MS-B86bl predicts that Pd₂S₃ (palladium sulfide) [Pmmn] has a calculated smallest direct gap of 0.626 eV. HSE gives SnSi₂Ge₃ [Cmc2₁] (remark: doubtful) a calculated smallest direct gap of 0.215 eV. rev-vdW-DF2 gives W₂MoS₆ (tungsten molybdenum sulfide) [Cm] a calculated smallest direct gap of 1.122 eV. Experimentally, bulk PbHfO3 (perovskite, Pbam) has a band gap of 3.4 eV (optical measurement). HSE gives lead hafnium oxide (110) [C2/m] (d_slab = 3.7 Å) a calculated smallest direct gap of 4.567 eV. HSE12+SOC predicts that barium silicofluoride (110) [Fm-3m] (d_slab = 15.1 Å) has a calculated smallest direct gap of 7.539 eV. HSE03 gives dimagnesium tricarbide [C2/m] a calculated smallest direct gap of 2.933 eV. r2SCAN+D3(BJ) predicts that KCaBrI₂ [P2₁/m] has a calculated smallest direct gap of 4.431 eV. PBEsol+D3(BJ) predicts that CdZn4Se4Te [I-4m2] has a calculated smallest direct gap of 0.945 eV. r2SCAN+rVV10 gives CsNaMgO₂ (cesium sodium magnesium oxide) [C2/c] a calculated smallest direct gap of 3.845 eV. r²SCAN gives SrSn₂Se₃ (strontium tin selenide) [P-3m1] a calculated smallest direct gap of 0.559 eV. HSE gives Ba₂PdSe (barium palladium selenide) [R-3m] a calculated smallest direct gap of 1.181 eV. GGA-PBEsol predicts that B₃N₂P [I-4m2] has a calculated smallest direct gap of 1.461 eV. r2SCAN+D3(BJ) predicts that a two-dimensional structure of ThOI₂ [R3m] (4 layers thick) has a calculated smallest direct gap of 1.885 eV. r2SCAN+D3(BJ)-ATM predicts that NaLi₄NBr₂ (11-20) [R-3m] (d_slab = 3.8 Å) has a calculated smallest direct gap of 1.407 eV. HSE12s gives the (110) facet of KNa₂P (potassium sodium phosphide) [Fm-3m] (d_slab = 5.1 Å) a calculated smallest direct gap of 0.514 eV. HSE predicts that the (100) facet of MgHg₂Zn₂Te₅ (magnesium mercury zinc telluride) [I-4m2] (d_slab = 4.5 Å) has a calculated smallest direct gap of 2.240 eV. In experiments on bulk TiO2 (anatase, I41/amd), the smallest direct gap is 3.5 eV. HSE12s gives the (101) facet of anatase (titanium(IV) oxide) (d_slab = 3.5 Å) a calculated smallest direct gap of 5.501 eV. GGA-PBEsol predicts that CsHgBrI₂ (100) [P2₁/m] (d_slab = 7.8 Å) has a calculated smallest direct gap of 2.483 eV. As measured, bulk Pb4GeSe5 (alloy, Fm-3m) has a band gap of 0.35 eV (300 K). HSEsol predicts that the (110) surface of Pb4GeSe5 [I4] (13.4 Å film) has a calculated smallest direct gap of 1.457 eV. HSE gives LaCuS₂ (lanthanum copper sulfide) [Pnma] a calculated smallest direct gap of 2.799 eV. HSEsol gives the (110) surface of Fr2Se [Fm-3m] (14.9 Å film) a calculated smallest direct gap of 1.905 eV. HSE predicts that Sc₄GeO₈ (100) [C2/m] (d_slab = 10.1 Å) has a calculated smallest direct gap of 5.771 eV. HSE gives the (100) surface of Tl2HgBr4 [C2/m] (11.8 Å film) a calculated smallest direct gap of 2.853 eV. HISS predicts that Cd₅S₂Te₃ [Imm2] has a calculated smallest direct gap of 1.525 eV.